Computed values

crystal  symmetry  functional  volume [Å³ per atom]  expt.
ZrPtZnIn  F-43m, no. 216  r2SCAN  18  -
RaPb<sub>3</sub>Br<sub>8</sub>  Pm-3m, no. 221  r²SCAN+rVV10  34  -
Ra<sub>2</sub>Pb<sub>3</sub>O<sub>8</sub>  C2/m, no. 12  r2SCAN  18  -
C<sub>12</sub>H<sub>17</sub>PS  P1, no. 1  r²SCAN+rVV10  10  -
Cu<sub>4</sub>NiS<sub>4</sub>  I-42m, no. 121  r2SCAN  16  -
RbTl<sub>2</sub>Rh<sub>3</sub>F<sub>12</sub>  R-3m, no. 166  r2SCAN  16  -
Ti<sub>4</sub>CSb<sub>2</sub>P  P-3m1, no. 164  r2SCAN  16  -
YCuPb  P6<sub>3</sub>mc, no. 186  r2SCAN  22  -
TiNiIn  P6<sub>3</sub>/mmc, no. 194  r2SCAN  16  -
Ni2ScTe3  P21/m  r²SCAN+rVV10  24  -
Hf<sub>4</sub>Ti<sub>2</sub>Ge<sub>3</sub>C<sub>3</sub>  C2/c, no. 15  r2SCAN  15  -
La<sub>2</sub>Ni<sub>4</sub>PtGe<sub>3</sub>  P-4m2, no. 115  r2SCAN  17  -
LaMnNi<sub>4</sub>  P-6m2, no. 187  r2SCAN  15  -
Ge<sub>2</sub>AsTe<sub>6</sub>  C2/c, no. 15  r²SCAN+rVV10  28  -
TlCmS<sub>2</sub>  R-3m, no. 166  r²SCAN+rVV10  27  -
Fe<sub>6</sub>O<sub>5</sub>F<sub>7</sub>  P1, no. 1  r²SCAN+U  11  -
Ta<sub>4</sub>V<sub>2</sub>Si<sub>5</sub>  Ibam, no. 72  r2SCAN  14  -
TlSnHF<sub>6</sub>  P1, no. 1  r2SCAN  16  -
Nb<sub>2</sub>Mo<sub>8</sub>Ga  C2/m, no. 12  r2SCAN  16  -
Y<sub>2</sub>RuGe  P2<sub>1</sub>/m, no. 11  r2SCAN  22  -
Tl<sub>2</sub>AgAl<sub>3</sub>F<sub>12</sub>  R-3m, no. 166  r2SCAN  14  -
Rb<sub>3</sub>Ce<sub>2</sub>InSe<sub>6</sub>  C2/m, no. 12  r²SCAN+rVV10  32  -
Pd<sub>6</sub>Bi<sub>2</sub>P  Fm-3m, no. 225  r2SCAN  18  -
Sr4Cu2WMoO12  P4/m  r2SCAN  12  -
SrZr<sub>3</sub>O<sub>4</sub>F<sub>6</sub>  Fm-3m, no. 225  r2SCAN  12  -
MnSb<sub>2</sub>F<sub>12</sub>  P-1, no. 2  r²SCAN+U+rVV10  13  volume 14.37 Å³/atom (diffraction)
SrMg<sub>2</sub>In<sub>3</sub>  Cmcm, no. 63  r2SCAN  28  -
LaCoC<sub>2</sub>  P4<sub>1</sub>, no. 76  r2SCAN  13  -
NH<sub>4</sub>GaBP<sub>2</sub>O<sub>8</sub>(OH)  P2<sub>1</sub>/c, no. 14  r2SCAN  10  -
Pd2TiIn  P4/mmm  r2SCAN  17  -
TiFeAl  Cmcm, no. 63  r2SCAN  14  -
Hf<sub>3</sub>TiC<sub>4</sub>  Cmmm, no. 65  r2SCAN  12  -